Computed values

Within GGA-PBE, CaMgF4 in Cmc2_1, No. 36 (at a pressure of 16 GPa) is found to have a lattice parameter a of 3.754 angstrom, a cell length b of 13.53 angstrom, a unit-cell parameter c of 5.146 angstrom, a density of 3.567 g/cm^3, a ⟨dNN⟩ of 1.949 angstrom and a shortest Mg nearest-neighbour distance of 1.876 angstrom.
Within r2SCAN meta-GGA, TiPt3Al6 in Amm2, No. 38 (at a pressure of 5 GPa) is found to have a magnetic moment of 0.19 μ_B/atom.
AuHO in Aem2, No. 39 (under biaxial strain of -1.6% in the (100) plane) was studied in r2SCAN+D3(BJ), where its hole effective mass (harmonic mean over directions) equals 0.414 m0, its strain energy equals 1.671 meV atom⁻¹ and its half-trace of the in-plane stress tensor (compression negative) equals -1.142 GPa.
HfTi3N4 in Pm-3m, No. 221 was studied in PET-OMAD-S (machine-learned potential), where its formation energy from the elements equals -1.93 eV per atom.
AuAlS2 in P-3m1, No. 164 was studied in GGA-PBEsol, where its volume equals 17.0 Å³/atom.
Within GGA-PBE, ScNiO3 in P4mm, No. 99 (at a pressure of 3 GPa) is found to have a DOS near EF (about ±0.2 eV) of 0.281 states/eV per atom.
Ir4GeSi3 in Pm was studied in PET-OMat-S (machine-learned potential), where its lowest optical phonon frequency at Γ (imaginary shown as negative) equals 83.64 cm^-1.
calcite-type aluminum orthoborate in R-3c, No. 167 was studied in r2SCAN meta-GGA, where its ε(0) equals 8.2.
Within PBE+D3, MgZnO2 in P3m1, No. 156 (under biaxial strain of +0.5% in the (0001) plane) is found to have a strain energy of 0.194 meV atom⁻¹ and a half-trace of the in-plane stress tensor (compression negative) of 0.951 GPa.
BC8 germanium (under biaxial strain of -2% in the (111) plane) was studied in GFN1-xTB (tight binding), where its computed band gap equals 0.00 eV.
Within SevenNet-0 (machine-learned potential), Ti5SnC6 in C2/m, No. 12 is found to have a volume of 10.8 Å³/atom.
Cs3Sb2Cl9 in P-3m1 (on the lattice of Cs3Sb2Br9) was studied in HSE06@PBE, where its computed Eg (direct) equals 3.448 eV. Experiment gives unstrained Cs3Sb2Cl9 (orthorhombic beta phase, Pnma) an optical gap of 2.98 eV (UV-vis diffuse reflectance).
Al2TeS in R-3m was studied in r2SCAN meta-GGA, where its formation energy from the elements equals -0.31 eV per atom.
Within MACE-MPA-0 (machine-learned potential), CeIr5 in P6/mmm (at 15 GPa) is found to have a volume of 16.8 Å³/atom. Experimentally, CeIr5 (P6/mmm) at ambient pressure has a volume of 17.43 Å³/atom (diffraction).
Within r2SCAN meta-GGA, ScPb2SbO6 in I4/mmm, No. 139 is found to have a volume of 13.3 Å³/atom.
Within HSE06 hybrid DFT, Mg2GeSnO6 in Cc is found to have a computed Eg (direct) of 3.992 eV.